Computed values

With r2SCAN meta-GGA, we obtain for Co2FeGa in Fm-3m a bulk modulus of 203 GPa.
With r2SCAN meta-GGA, we obtain for Hf5NiSb3 in P63/mcm a density of 12.17 g/cm³, a cohesive energy of 5.48 eV/atom and a states at Fermi level of 0.60 per eV per atom.
Calculations on NaMnF4 in P21/c with r2SCAN+U+rVV10 yield a density of 3.37 g/cm³ and an energy above competing phases of -25 meV/atom.
Calculations on Sr2Bi2O5 in P21/m with HSE06 hybrid DFT yield a theoretical band gap of 3.3 eV.
With r2SCAN+rVV10, we obtain for Ta2I7Br in Cm an energy above competing phases of 26 meV/atom.
With DFT (PBE), we obtain for MgSiO3 in Pnma a volume of 8 Å³ per atom. Experimentally, it has a volume of 8.14 Å³/atom (298 K, diffraction).
With r2SCAN meta-GGA, we obtain for ScZr3Hg4 in R-3m a volume of 21 Å³ per atom.
Calculations on Lu3O4Cl in R-3m with DFT (PBE) yield a density of 8.41 g/cm³, an energy above competing phases of 93 meV/atom and a cohesive energy of 6.56 eV/atom.
Calculations on TlV2F7 in P-1 with HSE06 hybrid DFT yield a theoretical band gap of 2.1 eV.
With r2SCAN meta-GGA, we obtain for LiMnOCl in C2/m a density of 3.53 g/cm³ and a cohesive energy of 4.07 eV/atom.
With r2SCAN meta-GGA, we obtain for Gd2Pd2Sn in P4/mbm a density of 9.59 g/cm³, an energy above competing phases of -13 meV/atom, a cohesive energy of 4.82 eV/atom and a states at Fermi level of 0.49 per eV per atom.
Calculations on BaFe4S5 in C2/m with r2SCAN meta-GGA yield a volume of 23 Å³ per atom.
Calculations on Ba2CrOsO6 in P-6m2 with HSE06 hybrid DFT yield a formation energy of -2.2 eV per atom.
Calculations on GdCrNbN4 in Amm2 with r2SCAN meta-GGA yield a density of 7.62 g/cm³, a cohesive energy of 5.84 eV/atom and a states at Fermi level of 0.08 per eV per atom.
With HSE06 hybrid DFT, we obtain for calcite-type InBO3 in R-3c a formation energy of -2.1 eV per atom.
With DFT (PBE), we obtain for Li5AlGe2 in Pmmn a density of 2.55 g/cm³, a cohesive energy of 2.71 eV/atom and a states at Fermi level of 0.09 per eV per atom.
With DFT (PBE), we obtain for CePt2 in Fd-3m a bulk modulus of 150 GPa.
Calculations on YGa2 in Fd-3m with r2SCAN meta-GGA yield a density of 6.53 g/cm³, an energy above competing phases of 146 meV/atom, a cohesive energy of 3.89 eV/atom and a states at Fermi level of 0.35 per eV per atom.
Calculations on Cs4Sb2Br3Cl9 in Amm2 with HSEsol yield a magnetic moment of 0.0 μB per atom.
With r2SCAN meta-GGA, we obtain for Rb2CuPdCl5 in P4/mmm a bulk modulus of 30 GPa.
Calculations on NaNi3F12 in P-1 with r2SCAN+U yield a largest atomic moment of 1.00 μB and a magnetisation of 0.06 T.
With r2SCAN meta-GGA, we obtain for LiYb2F5 in I41/a a formation energy of -3.6 eV per atom.
Calculations on TaAuAl in P4122 with r2SCAN meta-GGA yield a volume of 16 Å³ per atom.
With r2SCAN meta-GGA, we obtain for KBF4 in I-4 a density of 2.63 g/cm³ and a cohesive energy of 4.98 eV/atom. As measured, KBF4 (orthorhombic, Pnma) has a density of 2.498 g/cm³.